{"formula": "Ir2AlGaO8", "sg": "Imm2", "xc": "HSE06", "calculated energy band gap [eV]": 0.00}
{"formula": "(110)-oriented V₃Rh₂Pt surface", "sg": "P4/mmm, No. 123", "case": "7.6 Å thin film", "xc": "HSEsol", "calculated energy band gap [eV]": 0.00}
{"formula": "(100)-oriented La₂Sc₂Bi₂P surface", "sg": "I4/mmm, No. 139", "case": "12.1 Å thin film", "xc": "r2SCAN", "mean nearest-neighbour distance [Å]": 2.783, "z_max − z_min of the slab's atomic positions [Å]": 10.37, "shortest interatomic distance [Å]": 2.435}
{"formula": "Zr₂TaSnSe₈", "sg": "Pm, No. 6", "case": "nanosheet, 1 ML", "xc": "r2SCAN+D3(BJ)-ATM", "E_vac − EF [eV]": 5.45}
{"formula": "Cs2MnBr6", "sg": "Fm-3m", "case": "(111) surface, 12.2 Å film", "xc": "EV93", "ionization potential (IP) [eV]": 5.73}
{"formula": "CeNi₂P₂", "sg": "I4/mmm, No. 139", "case": "neutral vacancy on the phosphorus sublattice, 25 atoms/cell", "xc": "HSEsol", "remark": "doubtful: the average over energy may be far from the value at the Fermi level itself, and can even change the other way", "DOS within ~0.4 eV of EF [states/eV per atom]": 0.426}
{"formula": "Y₂RhSn", "sg": "P2₁/m, No. 11", "xc": "LDA", "calculated energy band gap [eV]": 0.00}
{"formula": "beta-Y₂Si₂O₇", "case": "silicon-site cadmium, site fraction 1/6", "xc": "HSE06", "energy of substitution [eV]": 11.43}
{"formula": "2H-SnS₂", "xc": "r2SCAN+D3(BJ)", "calculated direct gap Eg,dir [eV]": 2.247, "observed": "smallest direct gap = 2.88 eV (optical measurement)"}
{"formula": "(110)-oriented Ni₂AuCu surface", "sg": "P4mm, No. 99", "case": "5.7 Å thin film", "xc": "r2SCAN", "E_vac − EF [eV]": 4.91}
{"formula": "Hf₂ZrCo₃", "sg": "P4/mmm, No. 123", "xc": "r2SCAN", "remark": "doubtful", "elastic modulus C44 [GPa]": 75.99, "maximum site-projected spin moment [μ_B]": 1.454, "Hill-averaged Poisson ratio": 0.270, "longitudinal sound speed in the polycrystalline material [km s⁻¹]": 4.821, "transverse wave speed cT in a polycrystalline solid [km s⁻¹]": 2.705, "elastic-constant Debye temperature TD [K]": 354.8}
{"formula": "(100)-oriented Ag₂Cu surface", "sg": "P4/nmm, No. 129", "case": "9.9 Å thin film", "xc": "PET-MAD-S 1.6 (machine-learned potential)", "specific surface energy [J/m2]": 1.21}
{"formula": "TaNb2MoC2", "sg": "P3m1", "case": "Sn substituting for Ta, 1 in 4", "xc": "AM05", "remark": "doubtful: it includes the strain energy of another functional's geometry", "energy of substitution [eV]": 2.88}
{"formula": "(110)-oriented Mg₃Pd₃Ga₂ surface", "sg": "Cmcm, No. 63", "case": "7.7 Å thin film", "xc": "HSE12s", "remark": "doubtful: it includes the strain energy of another functional's geometry", "specific surface energy [J/m2]": 1.06}
{"formula": "NiCu3Al3", "sg": "R3m", "case": "(11-20) surface, 6.7 Å film", "xc": "HSE06", "E_vac − EF [eV]": 4.44}
{"formula": "(112̄0)-oriented Ba₄PdCuZn₂ surface", "sg": "P6̄m2, No. 187", "case": "4.5 Å thin film", "xc": "HSE06", "E_vac − EF [eV]": 2.38}
{"formula": "Ca2AgAuAs2", "sg": "P-6m2", "case": "(11-20) surface, 8.8 Å film", "xc": "HSE12s", "calculated energy band gap [eV]": 1.06}
{"formula": "HfTiAsP", "sg": "P3̄m1, No. 164", "case": "arsenic-site antimony, site fraction 1/8", "xc": "mBEEF", "remark": "doubtful: it includes the strain energy of another functional's geometry", "energy of substitution [eV]": 1.04}
{"formula": "SmB₂C₂", "sg": "P4/mbm, No. 127", "xc": "r2SCAN", "formation energy per atom [eV per atom]": -0.56}
{"formula": "ordered Zr₃Ga₀.₅Al₀.₅", "sg": "P6̄m2, No. 187", "case": "neutral gallium-on-zirconium antisite defect (site 1 of 2), relative to the pure elements, supercell of 48 atoms", "xc": "PET-MAD-S 1.6 (machine-learned potential)", "formation enthalpy [eV]": -0.36}
{"formula": "CrPt₆Ga", "sg": "P4/mmm, No. 123", "xc": "PBEsol", "DOS within ~0.4 eV of EF [states/eV per atom]": 0.916, "degree of spin polarisation around EF [%]": 44.75, "maximum site-projected spin moment [μ_B]": 2.558}
{"formula": "ordered Ga₀.₅Al₀.₅Bi", "sg": "R3m, No. 160", "case": "bismuth-site tellurium (next to 3 Al and 1 Ga), site fraction 1/14", "xc": "HSE06", "DOS within ~0.4 eV of EF [states/eV per atom]": 0.119}
{"formula": "chalcopyrite ZnSnAs2", "sg": "I-42d", "case": "Te substituting for Zn, 1 in 8", "xc": "HSE06", "remark": "doubtful: the moment doesn't fit the electron count, so bands are partly filled on this k-mesh", "calculated highest occupied to lowest unoccupied eigenvalue gap [eV]": 0.000, "cell spin magnetic moment [μ_B]": 0.750, "maximum site-projected spin moment [μ_B]": 0.199}
{"formula": "ZrMo₂N₃", "sg": "P6₃/mcm, No. 193", "case": "nitrogen-site boron, 16.7% B doping", "xc": "LDA", "DOS within ~0.4 eV of EF [states/eV per atom]": 0.358}
{"formula": "(101̄0)-oriented Mg₃Y₃Au₂Cu surface", "sg": "P6̄2m, No. 189", "case": "13.0 Å thin film", "xc": "WC", "DOS within ~0.2 eV of EF [states/eV per atom]": 0.852}
{"formula": "Ni₃Pt", "sg": "P6₃/mmc, No. 194", "xc": "r2SCAN", "transverse wave speed cT in a polycrystalline solid [km s⁻¹]": 2.457, "elastic-constant Debye temperature TD [K]": 358.9}
{"formula": "ordered Ga₀.₆Al₀.₄P", "sg": "C2, No. 5", "xc": "PBE0-1/3", "calculated largest energy gap near the Fermi level [eV]": 3.418, "calculated highest occupied to lowest unoccupied eigenvalue gap [eV]": 3.418}
{"formula": "Hf2Zr4Nb2CN7", "sg": "C2/m", "case": "middle pair", "xc": "PBEsol", "DOS within ~0.4 eV of EF [states/eV per atom]": 0.359, "pair interaction energy (negative = attractive) [eV]": 0.067}
{"formula": "ordered In₀.₂₅Ga₀.₇₅S", "sg": "R3m, No. 160", "case": "neutral vacancy on the sulfur sublattice (site 2 of 4), relative to the pure elements, supercell of 32 atoms", "xc": "PET-MAD-S 1.6+D3(BJ) (machine-learned potential)", "formation enthalpy [eV]": 2.26}
{"formula": "TaSe₄", "sg": "C2/c, No. 15", "case": "neutral argon at an interstitial site, 30-atom cell, Se-rich growth conditions", "xc": "OFR2", "remark": "doubtful: it includes the strain energy of another functional's geometry", "formation enthalpy [eV]": 1.65}
{"formula": "LaMn₂GeSi", "sg": "I4mm, No. 107", "xc": "r2SCAN", "DOS within ~0.4 eV of EF [states/eV per atom]": 0.719, "degree of spin polarisation around EF [%]": -13.23, "maximum site-projected spin moment [μ_B]": 3.423}
{"formula": "Mn3FeCo4", "sg": "Pmm2", "xc": "MEAM (force field)", "V/N [Å³ per atom]": 11.6}